Computed values

- VTi5Al2 (R-3m): r²SCAN (remark: doubtful) ΔH_f -0.3 eV/atom
- La2PdZnAs2O2 (P-4m2): MACE-MPA-0 (machine-learned potential) B_0 85 GPa
- TaTiW2 (Fm-3m): r²SCAN computed band gap 0.0 eV
- C4H8N3O4As (P1), at 2 GPa: r²SCAN+D3(BJ) relative change in volume ΔV/V_0 -9.359 %
- CsNaHgBi (R3m): GGA-PBEsol ΔH_f -0.2 eV/atom
- Mg5Cd (Amm2): BLYP ΔH_f 0.0 eV/atom
- Sc2AsSb (P4/mmm), P2/m order with 67% unlike pairs: r²SCAN theoretical density 5.143 g/cm3, average nearest-neighbor distance 2.848 angstrom
- chalcopyrite CuAlS2 (I-42d), +2.25% shear strain between [100] and [001]: r²SCAN computed minimum direct band gap 2.291 eV [observed: unstrained CuAlS2 (I-42d): band gap 3.49 eV (300 K, optical)]
- TaNbCN (R-3m): r²SCAN a-axis length 3.148 angstrom, cell parameter along the c axis 30.90 angstrom, theoretical density 11.26 g/cm3, average nearest-neighbor distance 2.194 angstrom, distance from tantalum to the closest atom in its first coordination shell 2.150 angstrom, maximum distance from Ta to its first-shell neighbors 2.296 angstrom
- CoRuP2 (P21/m), -0.5% uniaxial strain along [010]: PBEsol+DMFT maximum long-time d-shell magnetic moment in the paramagnetic phase 0.070 μ_B, highest instantaneous on-site magnetic moment of the d electrons 1.426 μ_B, quasiparticle mass renormalisation 1.180
- HgZnSe2 (Cm), -1.5% uniaxial strain along [11-20]: HSE06 computed band gap 0.7 eV
- HgSnSTe (P4/mmm), at 2 GPa: revTPSS D(E) averaged from about 0.2 eV below to about 0.2 eV above E_F 0.242 states/eV per atom, mean carrier speed at the Fermi energy 8.074 10⁵ m/s